Calculated properties

Compound & Space group & System & observed & Functional & Result \\
\hline
beta-MgMoO$_{4}$ & - & cadmium substituting for molybdenum (site 1 of 2), 1 in 4 & MgMoO4 (C2/m): optical gap 4.97 eV (the energy at which the edge's Urbach tails converge, from 100 to 500 K, by optical absorption, on a single crystal) & GGA-PBEsol & theoretical largest spacing between adjacent energy levels near the Fermi level 2.036 eV; theoretical E$_{gap}$ (HOMO-LUMO) 2.036 eV \\
CuAlSTe & Cc & - & - & r2SCAN+D3(BJ)+SOC & theoretical E$_{gap}$ 1.80 eV \\
Ni$_{3}$Bi$_{2}$Te$_{2}$(110) slab & C2/m, monoclinic & 11.3 Å film & - & r²SCAN & DOS within ~0.2 eV of E$_{F}$ 0.514 states/eV per atom \\
ZnCu$_{2}$Ag$_{12}$ & Immm, orthorhombic & - & - & MACE-MPA-0 (machine-learned potential) & B$_{0}$ 85 GPa \\